According to PW91, the (010) surface of ZrTiSi2 in Pmc21 (15.4 Å film) has a work function of 3.76 eV.

At the DFT-r2SCAN level, Cl substituting for N (site 3 of 3) in Zr6CN3 in R3 (1 in 12) shows a density of states within about 0.4 eV of the Fermi level of 0.477 states/eV per atom.

According to DFT-PBE, Te substituting for As in B2NAs in P-4m2 (1 in 8) has a substitution energy of 3.66 eV.

At the DFT-PBE level, Zr3PtS8 in R-3m shows a lattice constant a of 7.412 Å and a lattice constant c of 17.24 Å.

At the DFT (LDA) level, ordered GeSe₀.₇₅Te₀.₂₅ in Cmc2₁ shows a calculated smallest direct gap of 0.643 eV.

According to HSE03, a freestanding sheet of BiSbTe₃ in C2/m (1 layer) has an ionization potential of 5.29 eV.

At the DFT-PBEsol level, ScBiGa₂O₆ in R3 shows a mean electronic relative permittivity of 5.587, a long-wavelength refractive index (mean over directions) of 2.364 and a birefringence (extraordinary less ordinary index) of -0.048.

At the DFT-PBEsol level, Ti₂PtNiGe₂ in R3m shows a lattice constant a of 4.070 Å, a lattice constant c of 20.01 Å, a density of 8.587 g/cm³, a mean distance to the nearest neighbour of 2.444 Å and a shortest distance between two atoms of 2.399 Å.

According to SevenNet-0 (machine-learned potential), LiGaS₂ in I4̄2d has a formation energy of -1.03 eV/atom.

According to DFT-PBEsol, a (100) film of Ag3Sn (about 7 Å thick) has a work function of 4.49 eV.

According to PET-OMat-S (machine-learned potential), HfWN₂ in P6̄ has a bulk modulus of 283 GPa.

At the GFN1-xTB (tight binding) level, Al₂GaAs₃ in Cmc2₁ shows a shear modulus (Hill average) of 29.33 GPa, a Young's modulus (Hill average) of 76.23 GPa, a highest zone-centre vibration of the computed cell of 334.3 cm⁻¹ and an energy of mixing from GaAs and AlAs in the P63mc structure of -26.32 meV/atom.

At the PBE+D3(BJ) level, a freestanding sheet of ordered GaSe₀.₅S₀.₅ in P3m1 (4 layers) shows an electron effective mass of 0.18 m_e.

At the DFT (LDA) level, InGaScAlO6 in R3 (remark: doubtful: it includes the strain energy of another functional's geometry) shows an energy of mixing from InGaAl2O6 and InGaSc2O6 in the R3 structure of 20.49 meV/atom.

According to r²SCAN+rVV10, a substitutional As impurity at the Se site (next to 3 Bi) in MnBi₂Se₂Te₂ in P1 (1 in 8) (remark: doubtful: the moment doesn't fit the electron count, so bands are partly filled on this k-mesh) has a calculated widest gap near the Fermi level of 0.538 eV and a calculated gap between filled and empty levels of 0.000 eV.

At the optB88-vdW level, a neutral W interstitial in W2S3Te in P3m1 (24-atom cell) shows a calculated gap between filled and empty levels of 0.000 eV.

According to PBE+D3(BJ), a neutral W vacancy defect (next to 6 S) in WSeS in P6̄m2 (24-atom cell, from the pure elements) has a formation energy of 6.30 eV.

At the DFT-HSE06 level, a freestanding sheet of TiMoTe₃Se shows a calculated band gap of 0.00 eV.

According to DFT-PBEsol, zincblende MgSe(110) surface (4.2 Å film) has a calculated smallest direct gap of 3.112 eV. In the lab, bulk MgSe (zincblende, F-43m) shows a band gap of 4.0 eV.

According to SCAN, MoSn₂(0001) surface in P6₂22 (9.8 Å film) has a work function of 4.19 eV.

According to PET-OMat-S (machine-learned potential), L12 TiZn3 in Pm-3m has a volume of 15.1 Å³/atom. Experiment gives TiZn3 (Pm-3m) a volume of 15.20 Å³/atom (diffraction).

At the vdW-DF-C09 level, Ni₂GaBi(100) surface in Pmn2₁ (6.1 Å film) shows a work function of 4.33 eV.

At the PBE+D3(BJ) level, PbMnCl₂I₂ in P2/m shows a volume of 31.5 Å³/atom.

At the HSE03 level, RbAsF₆(112̄0) surface in R3̄ (3.9 Å film) shows a calculated smallest direct gap of 7.461 eV.